Computed values

We ran HSE06 hybrid DFT on tetragonal SnNi<sub>2</sub>Au in P4/mmm and found that its theoretical VBM–CBM gap is 0.00 eV.
We ran HSE06 hybrid DFT on tetragonal RuSrBa<sub>2</sub>Se<sub>6</sub> in I4/m (remark: doubtful) and found that its theoretical min. direct gap is 1.110 eV.
When orthorhombic Ru<sub>2</sub>Nb<sub>2</sub>CN<sub>2</sub> in Imm2 is calculated with PET-MAD-S 1.6 (machine-learned potential), the mean atomic volume is 11.3 Å^3/atom.
When monoclinic In<sub>2</sub>Ge<sub>2</sub>O<sub>7</sub> (+3.6% shear strain between [100] and [010]) is calculated with HSE06 hybrid DFT, the mean NN distance is 1.809 Å, the shortest Ge–neighbor distance in the first coordination shell is 1.723 Å and the distance from Ge to its farthest first-shell neighbor is 1.754 Å.
When HfPd3 in Pm-3m is calculated with DFT (PBEsol), the electronic DOS in a window of about ±0.2 eV centered on the Fermi energy is 0.235 states/eV per atom, the mean Fermi speed is 3.099 10⁵ m/s, the intraband plasma frequency ω<sub>p</sub> (isotropic average) is 2.498 eV and the direction-averaged ρλ is 53.37 10⁻¹⁶ Ω m².
We ran AM05 on Li3TaO4 in I-42m and found that its min. optical phonon freq. at Γ (imag. as negative) is 240.7 cm⁻¹.
When rhombohedral SnTiZn<sub>2</sub>O<sub>6</sub> in R3 is calculated with PBE0+SOC, the theoretical min. direct gap is 5.492 eV.
We ran GFN1-xTB (tight binding) on trigonal B<sub>5</sub>AlP<sub>4</sub>As<sub>2</sub> in P3m1 and found that its second-order elastic constant C<sub>44</sub> is 67.11 GPa, its ν<sub>H</sub> is 0.227, its empirically estimated Vickers hardness is 12.93 GPa, its polycrystalline longitudinal sound velocity is 8.280 km/s, its aggregate shear-wave velocity V<sub>S</sub> is 4.921 km/s and its θ<sub>D</sub> from the mean sound velocity is 674.9 K.
We ran HSE06 hybrid DFT on trigonal ZrWS<sub>2</sub>Se<sub>2</sub> in P3m1 (+1.6% biaxial strain in the (0001) plane) and found that its electronic DOS in a window of about ±0.2 eV centered on the Fermi energy is 0.220 states/eV per atom.
When rhombohedral Mg<sub>2</sub>SrP<sub>2</sub>O<sub>8</sub> in R-3 is calculated with SevenNet-0 (machine-learned potential), the enthalpy of formation is -2.73 eV per atom.
When trigonal Ba<sub>2</sub>SeH<sub>2</sub> in P-3m1 is calculated with r2SCAN meta-GGA, the effective mass of electrons is 0.66 m_0.
When KNaO in P4/nmm is calculated with GW (G0W0@HSE06), the theoretical min. direct gap is 4.924 eV.
When tetragonal GaKO<sub>2</sub> in I-42d is calculated with PET-OMAD-S (machine-learned potential), the mean atomic volume is 15.0 Å^3/atom. In experiments on GaKO2 (Pbca), the volume is 15.07 Å³/atom (diffraction).
We ran r2SCAN meta-GGA on triclinic BiInRb<sub>2</sub>Br<sub>5</sub>Cl in P1 and found that its effective mass of electrons is 0.43 m_0.
When monoclinic IrCa<sub>3</sub>C<sub>4</sub> in C2/m is calculated with HSEsol, the theoretical VBM–CBM gap is 0.00 eV.
We ran DFT (PBEsol) on cubic AlAgLaSr in F-43m (on the lattice of SrLaAgSn) and found that its electronic DOS in a window of about ±0.2 eV centered on the Fermi energy is 0.774 states/eV per atom, its mean Fermi speed is 3.820 10⁵ m/s and its intraband plasma frequency ω<sub>p</sub> (isotropic average) is 3.811 eV.
We ran r2SCAN meta-GGA on Si3Ge7 in R3m and found that its unit-cell edge length a is 3.959 Å, its c is 48.47 Å, its mass density is 4.487 g/cc, its mean NN distance is 2.415 Å, its shortest Ge–neighbor distance in the first coordination shell is 2.398 Å and its distance from Ge to its farthest first-shell neighbor is 2.451 Å.
When Co2Si in P-62m is calculated with PET-OMat-S (machine-learned potential), the min. optical phonon freq. at Γ (imag. as negative) is 107.4 cm⁻¹.
We ran rVV10 on trigonal PtHfSe<sub>3</sub>Te in P3m1 (+0.75% biaxial strain in the (0001) plane) and found that its electronic DOS in a window of about ±0.2 eV centered on the Fermi energy is 0.177 states/eV per atom, its total energy per atom referenced to zero strain is 1.121 meV/atom and its mean in-plane normal stress in the tension-positive convention is 0.942 GPa.
We ran WC on monoclinic AgCdPt<sub>3</sub> in P2/m and found that its electronic DOS in a window of about ±0.4 eV centered on the Fermi energy is 0.586 states/eV per atom.
We ran DFT (PBEsol) on monoclinic HfSi<sub>3</sub>O<sub>8</sub> in C2/m and found that its min. optical phonon freq. at Γ (imag. as negative) is -32.24 cm⁻¹.
When tetragonal Cu<sub>2</sub>WTi<sub>5</sub> in I4/mmm is calculated with DFT (PBEsol), the mean atomic volume is 14.9 Å^3/atom.
When tetragonal AlAg<sub>8</sub> in I4/mmm (+1.5% biaxial strain in the (110) plane) is calculated with rev-vdW-DF2, the electronic DOS in a window of about ±0.2 eV centered on the Fermi energy is 0.279 states/eV per atom.
When orthorhombic Zn<sub>5</sub>Ag<sub>3</sub> in Cmmm is calculated with r2SCAN meta-GGA, the electron-phonon mass enhancement parameter λ is 0.423 and the electronic mean free path ℓ at 300 K is 15.91 nm.